DFT results

Within DFT-PBEsol, tetragonal barium osmium phosphide Ba<sub>2</sub>OsP<sub>2</sub> in I4/mmm (4 GPa) is found to have a calculated band-gap energy of 0.00 eV.
Within DFT-r2SCAN, monoclinic indium aluminum phosphide InAl<sub>2</sub>P<sub>3</sub> in C2/m is found to have a calculated band-gap energy of 0.80 eV.
Mg3TeSe2 in Immm (+2% biaxial strain in the (010) plane) was studied in DFT-HSE06, where its calculated band-gap energy equals 1.45 eV.
Within r²SCANh, tetragonal lead zirconium nitride PbZrN<sub>2</sub> in I-42d is found to have a calculated band-gap energy of 0.80 eV.
Within TASK, Hg3Zn3Se5Te in P3m1 is found to have a calculated band-gap energy of 0.75 eV.
As4SO7 in P-1 (at 4.5 GPa) was studied in rev-vdW-DF2, where its calculated band-gap energy equals 2.08 eV.
Within DFT-HSE06, monoclinic hafnium zirconium titanium oxide HfZrTi<sub>2</sub>O<sub>8</sub> in Cm (biaxially strained by -2.4% in the (001) plane, cell otherwise fixed) is found to have a calculated band-gap energy of 4.38 eV.
Au8Zn2Sn in C2/m was studied in DFT-HSE06, where its calculated band-gap energy equals 0.00 eV.
Within LC-ωPBE, 6H-Ba<sub>4</sub>Ta<sub>2</sub>O<sub>9</sub> in P6<sub>3</sub>/m is found to have a calculated band-gap energy of 10.98 eV.
monoclinic copper aluminum indium sulfide Cu<sub>4</sub>AlInS<sub>6</sub> in Cm was studied in HISS, where its calculated band-gap energy equals 0.00 eV.
Sc3CoIn3Ge2 in P-62m was studied in DFT (LDA), where its calculated band-gap energy equals 0.00 eV.
tetragonal ytterbium niobium oxide YbNbO<sub>4</sub> in I4<sub>1</sub>/amd was studied in DD-r²SCANH (remark: 4f levels left out), where its calculated band-gap energy equals 6.76 eV. Experiment gives YbNbO4 (C2/c) an optical gap of 4.9 eV (from a fit with excitons, not a Tauc plot, at room temperature, by diffuse reflectance, on a powder).
Within r²SCAN+D3(BJ), triclinic C<sub>4</sub>Cl<sub>4</sub>S<sub>3</sub> in P-1 (ε<sub>biax</sub> = +1.5% in the (001) plane) is found to have a calculated band-gap energy of 1.99 eV.
CrSb2O6 in P42/mnm was studied in DFT-r2SCAN, where its calculated band-gap energy equals 0.00 eV.
Li2HgGeS2Se2 in Fmm2 (+2% biaxial strain in the (001) plane) was studied in GLLB-SC, where its calculated band-gap energy equals 2.14 eV.
Within HSE06+D3, C2H6ISb in Pbca is found to have a calculated band-gap energy of 3.45 eV.